Crystal	Symmetry	Case	Functional	Remark	Result	expt.
PtCoGeSi	Pm	-	PET-OMat-S (machine-learned potential)	-	ΔE_f -0.49 eV per atom	-
NaLiNb₂O₆	R3	under biaxial strain of +1% in the (112̄0) plane	PET-OMat-S (machine-learned potential)	-	total energy per atom referenced to zero strain 1.180 meV atom⁻¹; mean in-plane stress σ_∥ (positive = tensile) 1.581 GPa	-
Ag₂CoSn	Pm	-	GGA-PBE	-	density of states within about 0.2 eV of the Fermi energy 0.773 states/eV per atom; spin polarization ratio near the Fermi energy -58.47 %; max. atomic spin moment m_s 1.583 Bohr magnetons	-
Pb₂HfTiO₆	Pmm2	under biaxial strain of -0.8% in the (001) plane	GGA-PBE	without LO-TO splitting	top zone-centre optical mode 714 1/cm	-
Ba₂LaSbO₆	R3̄	under biaxial strain of +1% in the (0001) plane	PBE0@PBE	-	calculated direct band gap 6.320 eV	-
Sn2Pb3Si3	R3m	-	PET-OMAD-S (machine-learned potential)	-	min. optical phonon freq. at Γ (imag. as negative) 18.40 1/cm	-
SnGe₃O₈	Pmmm	+3% (001) biaxial strain, out-of-plane dimension fixed	GGA-PBE	-	total energy per atom referenced to zero strain 31.08 meV atom⁻¹; mean in-plane stress σ_∥ (positive = tensile) 14.78 GPa	-
Mg₂GeSnO₆	Cc	-	r2SCAN+D3(BJ)	-	conduction-band effective mass 0.39 m0	-
Lu2Pb2O7	C2/m	-	r2SCAN+rVV10	-	ΔE_f -2.19 eV per atom	-
NbSbBr	P6̄m2	+1% (0001) biaxial strain, out-of-plane dimension fixed	DFT-LDA	-	density of states within about 0.2 eV of the Fermi energy 0.689 states/eV per atom	-
ZrSnS2Se2	C2	-3% uniaxial strain along [010]	GGA-PBEsol	doubtful: it relaxed to a cell whose proportions differ from the given one's by over 8%	calculated E_gap 1.01 eV	-
TaNb	Cmmm	on the lattice of TaMo	PET-OMat-S (machine-learned potential)	-	polycrystalline shear modulus in the Voigt-Reuss-Hill approximation 35.58 GPa; E_Hill 101.7 GPa; ν_H 0.430; polycrystalline longitudinal sound velocity 4.632 km s⁻¹; transverse sound velocity v_t of the polycrystalline aggregate 1.627 km s⁻¹; Debye temperature derived from elastic moduli 214.4 K	unstrained Nb0.5Ta0.5 (alloy, Im-3m): Debye temperature = 261 K
NaBr	Pm-3m	-	revPBE	-	c11 57.36 GPa; c12 0.00 GPa; c44 -2.05 GPa	-
Hg₄Se₃Te	P3m1	-	Stillinger-Weber (force field)	without LO-TO splitting	top zone-centre optical mode 212 1/cm	-
H₄Pb₂CuO₄Cl₂	P4mm	-	GGA-PBEsol	-	total magnetic moment per atom 0.08 Bohr magnetons per atom	-
BaSrHf₂O₆	Fm3̄m	-	GGA-PBE	without LO-TO splitting	top zone-centre optical mode 819 1/cm	-
Ruddlesden-Popper Sr₂MnO₄	-	at 6 GPa	r2SCAN+rVV10	-	total magnetic moment per atom 0.43 Bohr magnetons per atom	-
matlockite (PbFCl)	-	at 6 GPa	PBE0	-	calculated direct band gap 5.386 eV	PbFCl (P4/nmm) at ambient pressure: band gap = 5.2 eV (single crystal, reflection spectroscopy)
In₂PI	R3m	at 0.5 GPa	MACE-MPA-0+D3(BJ) (machine-learned potential)	-	atomic volume 31.4 Å³ per atom	-
Ru4C3Si	R3	-	r²SCAN	-	density of states within about 0.2 eV of the Fermi energy 0.489 states/eV per atom	-
Sr2ZrPbO6	Fm-3m	-	optB88-vdW	doubtful: it includes the strain energy of another functional's geometry	ΔE_f -2.84 eV per atom	-
tin dioxide	-	2D form, -1% in-plane uniaxial strain perpendicular to the shortest lattice vector	rSCAN	-	ionization energy 8.87 eV	-
CuCoNi₂Al₄	Pmmm	-1% axial strain in the [010] direction	GGA-PBEsol	-	atomic volume 11.9 Å³ per atom	-
NbVCo6	R3m	-	GGA-PBE	-	max. atomic spin moment m_s 0.010 Bohr magnetons	-
Cr₂CO	P6̄m2	-	PBEsol+U	doubtful	atomic volume 8.3 Å³ per atom	-
LiAgTa₂O₆	R3	-	GGA-PBE	-	calculated direct band gap 2.385 eV	-
germanium-I	-	-	rSCAN	-	calculated E_gap 0.36 eV	-
PtNi4Si10	R-3m	-	SevenNet-0 (machine-learned potential)	-	c44 15.75 GPa	-
MgSnS₃	R3m	lattice parameters set to MnSnS₃ values	rev-vdW-DF2	-	average nearest-neighbour interatomic distance 2.496 Å; mean distance between the magnesium site and the 6 closest atoms 2.624 Å	-
Cs₄HfSnCl₁₂	R3̄m	under biaxial strain of +1.5% in the (101̄0) plane	PET-OMat-S (machine-learned potential)	-	total energy per atom referenced to zero strain 0.743 meV atom⁻¹; mean in-plane stress σ_∥ (positive = tensile) 0.218 GPa	-
CsBaSb₄	Pm	under biaxial strain of +1% in the (100) plane	GGA-PBE	-	atomic volume 41.6 Å³ per atom	-
TiGeCSi	P3m1	-	GGA-PBEsol	-	atomic volume 15.7 Å³ per atom	-